First-principles data

Within r²SCAN+D3(BJ)-ATM, zinc-blende AlP (F-43m) (+4.5% shear strain between [110] and [001]) is found to have an ε$_s$ of 9.5. Experimentally, unstrained AlP (F-43m) has a static permittivity of 9.8 (300 K). Within DFT (PBEsol), rhombohedral InSbO$_3$ (R3m) (at p = 4.5 GPa) is found to have a min. optical phonon freq. at Γ (imag. as negative) of 122.5 cm⁻¹, an average electronic part of the relative permittivity of 4.661 and a mean long-wavelength refractive index of 2.159. Within r²SCAN+rVV10, trigonal TaNbSi$_2$C$_4$ (P3m1) (remark: doubtful: it includes the strain energy of another functional's geometry) is found to have a formation enthalpy of 0.01 eV/atom. rhombohedral SnZrCl$_6$ (tin zirconium chloride) (R$\bar{3}$) was studied in HSEsol, where its calculated band gap equals 3.04 eV. Within mBEEF, Ru2CuAl3 (Cmmm) is found to have a formation enthalpy of -0.76 eV/atom. Within DFT-LDA, tetragonal Ca-Fe-Al compound CaFe$_2$Al$_3$ (P4/mmm) (applied [110]–[001] shear of +1.12%) is found to have a net magnetization of 0.42 μB/atom. Within mBEEF, rhombohedral LaInTe$_2$ (lanthanum indium telluride) (R3m) (-1% uniaxial strain parallel to [11$\bar{2}$0]) is found to have a cell volume per atom of 38.5 A^3/atom. Within r2SCAN meta-GGA, alpha-quartz GeO2 (P3121) (-3% biaxial strain in the (0001) plane) is found to have a min. optical phonon freq. at Γ (imag. as negative) of 133.8 cm⁻¹, an average electronic part of the relative permittivity of 3.035, a mean long-wavelength refractive index of 1.742 and a birefringence Δn (n$_e$ − n$_o$) of 0.045. In the lab, unstrained GeO2 (P42/mnm) shows an electronic permittivity of 4.4 (along c). In the lab, unstrained GeO2 (crystalline, 4-coordinated Ge, P3121) shows a refractive index of 1.708 (at 589 nm, mean over crystal directions if anisotropic). In the lab, unstrained GeO2 (hexagonal, P3121) shows a size of the birefringence of 0.04. ScAuGe (F-43m) (+1.6% uniaxial strain along [111]) was studied in GW (G₀W₀@HSE06), where its calculated band gap equals 0.40 eV. monoclinic In$_3$GaS$_4$ (indium gallium sulfide) (Pm) was studied in PET-OMAD-S (machine-learned potential), where its shear sound speed (polycrystalline) equals 1.957 km/s and its Debye temperature derived from elastic moduli equals 229.4 K. Within HSE06 hybrid DFT, orthorhombic NbO$_2$F (niobium dioxyfluoride) (Imma) is found to have a cell volume per atom of 15.0 A^3/atom. Within r²SCAN+D3(BJ), H2AlCl5 (P1) is found to have a calculated direct band gap of 6.078 eV. monoclinic Ta-Mo compound TaMo$_5$ (P2/m) (+2% uniaxial strain parallel to [100]) was studied in r2SCAN meta-GGA, where its length of lattice vector a equals 4.572 Å, its b equals 4.450 Å, its c-axis length equals 5.267 Å, its D$_{calc}$ equals 11.36 g/cm3, its ⟨d$_{NN}$⟩ equals 2.719 Å and its shortest Ta–neighbor distance in the first coordination shell equals 2.739 Å. tetragonal Hf-Pt-Pd compound HfPtPd$_2$ (P4/mmm) was studied in SevenNet-0 (machine-learned potential) (remark: without LO-TO splitting), where its maximum zone-center phonon frequency (no LO-TO splitting) equals 160 cm⁻¹. RhPt3 (Pm-3m) was studied in SevenNet-0 (machine-learned potential), where its cell volume per atom equals 15.4 A^3/atom. orthorhombic ZnGa$_2$O$_4$ (zinc gallate) (Cmcm) was studied in HISS, where its average electron effective mass equals 0.28 m0. Within vdW-DF-C09, rhombohedral LaH$_2$I (R$\bar{3}$m) (applied [11$\bar{2}$0]–[1$\bar{1}$00] shear of +4.5%) is found to have a calculated band gap of 2.03 eV. Within r2SCAN meta-GGA, rhombohedral Mg$_2$ScWO$_6$ (magnesium scandium tungsten oxide) (R3) is found to have a formation enthalpy of -2.87 eV/atom. Within rVV10, triclinic Al$_2$SeSI$_2$ (P$\bar{1}$) (remark: doubtful: it relaxed to a cell whose proportions differ from the given one's by over 8%) is found to have a formation enthalpy of -1.02 eV/atom. Within PET-MAD-S 1.6 (machine-learned potential), tetragonal Al$_2$SiS (I$\bar{4}$2d) (-2% uniaxial strain parallel to [100]) is found to have a cell volume per atom of 21.5 A^3/atom. Within WC, tetragonal Hf-Cr-Ag compound HfCrAg (P4/nmm) is found to have a density of electronic states g(E) within roughly 0.2 eV on either side of the Fermi level of 0.673 states/eV per atom. orthorhombic GaB$_3$N$_2$P$_2$ (Imm2) was studied in r²SCAN+D3(BJ), where its length of lattice vector a equals 3.004 Å, its b equals 13.99 Å, its c-axis length equals 5.135 Å, its D$_{calc}$ equals 2.956 g/cm3 and its ⟨d$_{NN}$⟩ equals 1.699 Å. monoclinic CuNiGe$_3$O$_8$ (Cm) was studied in r2SCAN meta-GGA, where its calculated band gap equals 1.14 eV. cubic Ta-Ru-Co-Zn compound TaRuCoZn (F$\bar{4}$3m) was studied in HISS, where its bulk modulus B equals 254 GPa.